As_Se (site 2 of 3) in Cd7 Se6 Te1 in I4̄m2 (1/12 substitution) was studied in HSE (remark: doubtful: a missing or small moment may come from starting with too little spin, or none), where its total magnetic moment per cell equals 0.000 Bohr magnetons and its maximum site-projected spin moment equals 0.000 Bohr magnetons.

Within r2SCAN+D3(BJ), the (001) face of Cd1 K2 S4 Sn1 in I4̄2m (d_slab = 10.1 Å) is found to have an E_surf of 1.0 J/m².

Within HSE, the (110) face of Mg1 Rh5 Ti4 in P4/mmm (d_slab = 8.8 Å) (remark: doubtful: it includes the strain energy of another functional's geometry) is found to have an E_surf of 1.6 J/m².

Within HSE06+D3, Cl4 Na1 O1 Ta1 in C2/m is found to have an atomic volume of 23 Å³ per atom.

Co3 Ni1 in P6₃/mmc was studied in HSE (remark: doubtful: the run may have ended in a false, metastable or unconverged electronic or spin state), where its near-Fermi-level density of states (DOS, window half-width ≈ 0.4 eV) equals 0.392 states/eV per atom, its spin polarisation in the vicinity of the Fermi level equals -54.55 % and its maximum site-projected spin moment equals 2.046 Bohr magnetons.

Within r2SCAN+D3(BJ), V_Te⁰ (site 1 of 2) in Pt4 Se8 Te2 Ti1 in P3m1 (45-atom supercell, elemental reference states) is found to have a formation energy E_f of 1.6 eV.

Ag1 Be1 Na1 Se4 Si1 in I4̄ was studied in WC (remark: doubtful: it includes the strain energy of another functional's geometry), where its enthalpy of mixing ΔH_mix from the I4̄ end members BeAg₂SiSe₄ and BeNa₂SiSe₄ equals 29.06 meV atom⁻¹.

Within r²SCAN, Cd2 S2 Se2 Sn1 in P1 is found to have a me* of 0.18 m0.

Within optB88-vdW, the (100) face of Ba1 La1 N1 O1 in Pca2₁ (d_slab = 3.7 Å) (remark: doubtful: it includes the strain energy of another functional's geometry) is found to have an E_surf of 0.8 J/m².

Nb_Si in beta-moly disilicide in P6₂22 (1/18 substitution) was studied in GGA-PBEsol, where its substitutional energy equals 2.4 eV.

Within HSE, a (100) film of MgSnN2 (about 9 Å thick ({10-10} on the underlying hexagonal axes)) is found to have an IP of 5.3 eV.

The (001) surface of ErCrO4 in I41/a (5.6 Å film) was studied in GGA-PBEsol, where its E_surf equals 0.6 J/m².

Within HSE, a film, in (101) orientation, of Fe8 N1 (approximately 8 Å thick, with Al on the outermost Fe sites) (remark: doubtful) is found to have an electron work function of 4.3 eV.

Ag1 Cs6 Cu1 K4 Sb4 in P2/m was studied in SevenNet-0 (machine-learned potential), where its enthalpy of formation equals -0.4 eV/atom.

Within GGA-PBEsol, V_Si⁰ (site 2 of 4) in C3 Si7 in I4̄m2 (50-site supercell) is found to have a near-Fermi-level density of states (DOS, window half-width ≈ 0.4 eV) of 0.123 states/eV per atom.

Within rev-vdW-DF2, the (100) surface of InBiS2 in P21/m (12.5 Å film) (remark: doubtful: it includes the strain energy of another functional's geometry) is found to have an E_surf of 0.4 J/m².

Br2 Co1 Rh1 Te2 in Pm was studied in HSE, where its me* equals 0.46 m0.

Within r²SCAN, N6 Nb3 Ta5 in C2/m is found to have a longitudinal wave speed cL in a polycrystal of 6.522 km/s, an isotropic aggregate VS of 3.626 km/s and an elastic-constant Debye temperature TD of 528.0 K.

In the lab, bulk Ca3N2 (α, anti-bixbyite, Ia-3) shows a band gap of 1.55 eV. Within r²SCAN, the (100) surface of Ca3N2 in C2/m (19.4 Å film) is found to have a calculated band gap of 0.8 eV.

Within PBEsol+D3, the (100) surface of Mg2HgZn2Se5 in I-4m2 (4.1 Å film) is found to have an IP of 5.6 eV.

When FePt3 (Pm-3m) is measured, the volume is 14.42 Å³/atom (diffraction). Within DFT-LDA, L12 FePt₃ is found to have an atomic volume of 14 Å³ per atom.

V_Hf⁰ (site 1 of 3) in Hf5 N6 Y1 in C2/m (36-site supercell) was studied in HISS, where its near-Fermi-level density of states (DOS, window half-width ≈ 0.4 eV) equals 0.168 states/eV per atom.

Pb8 S5 Se5 Sn2 in P1̄ was studied in HSE12s, where its calculated widest DOS gap near the Fermi level EF equals 0.285 eV and its calculated HOMO-LUMO energy gap ΔEHL equals 0.285 eV.

Within MS0, the (101) face of Hf2 Ir3 Mg1 in P4/mmm (d_slab = 12.0 Å) is found to have a near-Fermi-level density of states (DOS, window half-width ≈ 0.2 eV) of 0.454 states/eV per atom.